Formula & Space group & Case & Theory & Calculated band gap [eV] & measured \\
\hline
GeSiN$_{2}$O & Cm & - & GLLB-SC & 5.87 & - \\
HfWO$_{5}$ & Pmn2$_{1}$ & - & PBE0@PBE & 3.26 & - \\
L12 ZnPt3 & Pm-3m & on the lattice of MnPt3 & vdW-DF-C09 & 0.00 & - \\
zinc blende cadmium selenide & - & - & LAK & 1.22 & band gap = 1.7 eV (sphalerite, 300 K, direct) \\
KNdTe$_{2}$ & R-3m & - & DFT-PBEsol & 0.00 & - \\
SnPtS$_{4}$ & C2/m & (001) biaxial strain, ε = +1.5% & PBE+D3(BJ) & 0.64 & - \\
CdHgSTe & R3m & at 1 GPa & DFT-PBEsol & 0.00 & - \\
Al$_{2}$SiO$_{5}$ & C2/c & - & DFT-r2SCAN & 6.30 & Al2SiO5 (Pnma): band gap = 9.1 eV (single crystal, XPS valence edge plus core-level electron energy loss onset) \\